Formula  Symmetry  System  Method  Remark  Result  measured
Ga8ScTaTi4  C2/m  ε_[001] = -2%, uniaxial  PBE  -  lattice constant a 8.496 Å; lattice constant b 6.589 Å; lattice constant c 8.336 Å; density 7.045 g/cm³; mean distance to the nearest neighbour 2.627 Å; shortest distance from Ti to its first shell of neighbours 2.672 Å  -
Ca2O6TiZr  P4mm  -  PBE  -  density 3.819 g/cm³; mean distance to the nearest neighbour 2.004 Å; lattice constant a 5.516 Å; lattice constant c 4.505 Å; mean distance from the Ca site to its 12 nearest neighbours 2.858 Å  -
ordered Ge0.375Si0.625  Amm2  ε_[010] = -1.6%, uniaxial  SevenNet-l3i5 (machine-learned potential)  -  energy relative to the unstrained cell 1.964 meV/atom; uniaxial stress, positive in tension -1.818 GPa  -
Cd2SSe2TeZn2  P31m  -  Stillinger-Weber (force field)  -  bulk modulus 65 GPa  -
CsCuO2  Cmcm  ε_biax = +0.75% in the (001) plane  PBEsol  -  volume 22 Å³/atom  unstrained CsCuO2 (Cmcm): volume 21.59 Å³/atom (diffraction)
CdPbAs2  P-4m2  at 2 GPa  PBEsol  doubtful  density of states within about 0.2 eV of the Fermi level 0.155 states/eV per atom  -
Cl6Rb2Sn  Fm-3m  -  HSE06@PBE  -  calculated band gap 3.7 eV  optical gap 4.42 eV (powder, diffuse reflectance)
HfO4Si  P-42_1m  -  r2SCAN  -  hole mass (harmonic mean over directions) 2.142 m_e  -
KO3Ta  R3m  -  PBE  -  density 6.796 g/cm³; mean distance to the nearest neighbour 2.148 Å; lattice constant a 5.700 Å; lattice constant c 6.984 Å; mean distance from the K site to its 6 nearest neighbours 2.837 Å  KO3Ta (cubic perovskite, Pm-3m): density 7.012 g/cm³
Cl6Cs2CuSc  P-3m1  under biaxial strain of -1.5% in the (11-20) plane, other dimensions fixed  PBEsol  -  mean electron mass 1.39 m_e  -
cubic BaZrO3  Pm-3m  at 4 GPa  PBEsol  -  lattice constant a 4.148 Å; density 6.433 g/cm³; mean distance to the nearest neighbour 2.246 Å; mean distance from the Zr site to its 6 nearest neighbours 2.074 Å  BaZrO3 (Pm-3m) at ambient pressure: a = 4.19 Å; BaZrO3 (cubic, Pm-3m) at ambient pressure: density 6.26 g/cm³ (theoretical density)
SrIr2  Fd-3m  -  PBE  -  density of states within about 0.2 eV of the Fermi level 1.064 states/eV per atom  -
TiTaSiGe  Pmmm  -1.5% biaxial strain in the (001) plane  PBEsol  -  energy relative to the unstrained cell 4.786 meV/atom; mean in-plane stress, positive in tension -3.016 GPa  -
CaZn2  Imma  at 2 GPa  PBEsol  -  volume 19 Å³/atom  -
TiWN2  P-6m2  at 7.5 GPa  PBE  -  density of states within about 0.2 eV of the Fermi level 0.453 states/eV per atom; mean Fermi velocity 2.563 10⁵ m/s  -
C2CaMnO6  R-3  lattice fixed to that of CaMgC2O6  PBEsol  -  mean electron mass 1.67 m_e  -
ordered SnS0.5Se1.5  -  nanosheet  r2SCAN  -  hole mass (harmonic mean over directions) 0.369 m_e  -
BaMoP2O8  C2/m  +1% uniaxial strain along [001]  PBEsol  -  volume 14 Å³/atom  unstrained BaMoP2O8 (C2/m): volume 14.06 Å³/atom (diffraction)
monoclinic HfO2  P2_1/c  -  HSE06@PBE  -  calculated band gap 5.9 eV  band gap 5.8 eV (monoclinic)
KLaO6Zr2  Amm2  -  PBEsol  -  volume 14 Å³/atom  -
Co6Ge2MgSi4  P3m1  ε_biax = +2% in the (0001) plane  PBEsol  -  strain normal to the (0001) plane -0.744 %  -
L12 Co3Ta  Pm-3m  pressurized to 1.5 GPa  r2SCAN  -  volume 12 Å³/atom  Co3Ta (Pm-3m) at ambient pressure: volume 12.36 Å³/atom (diffraction)
LaBiAl2O6  Fm-3m  -  PBEsol  -  shear modulus (Hill average) 131.7 GPa; Young's modulus (Hill average) 325.8 GPa; elastic constant C11 349.9 GPa; elastic constant C12 134.7 GPa; elastic constant C44 150.7 GPa  -
ZrTe2  P-3m1  +2% biaxial strain in the (0001) plane  LDA  -  volume 29 Å³/atom  -
Ca2O6TaZr  P4/mmm  -  r2SCAN  -  volume 13 Å³/atom  -
O9Sr3Ti2Zr  P4/mmm  ε_biax = -3% in the (001) plane  PBE  -  strain normal to the (001) plane 1.811 %  -
SiGe  P-3m1  -  HSE03  -  calculated band gap 0.9 eV  Si0.5Ge0.5 (alloy, amorphous): optical gap 1.43 eV (film, hydrogenated a-Si,Ge:H, about 50 at.% Ge, magnetron sputtered, Tauc plot)
ordered Hf0.5Ti0.5O2  R-3m  -  PET-OMat-S (machine-learned potential)  -  volume 10 Å³/atom  -
Be3CaO4  Amm2  -  PBE+U  doubtful  hole mass (harmonic mean over directions) 2.397 m_e  -
Mg2Hg2S3Se  R3m  -  MACE-MPA-0 (machine-learned potential)  -  lowest optical phonon at the zone centre (negative if imaginary) 21.82 cm⁻¹  -
O6RuSnSr2  I4/m  ε_[110] = +3%, uniaxial  PBEsol  -  lattice constant c 8.051 Å; density 6.336 g/cm³; mean distance to the nearest neighbour 2.110 Å; shortest distance from Sn to its first shell of neighbours 2.038 Å; longest distance from Sn to its first shell of neighbours 2.103 Å; mean transverse strain -0.694 %  -
ZrSnSe4  Cmmm  -  r2SCAN  -  volume 27 Å³/atom  -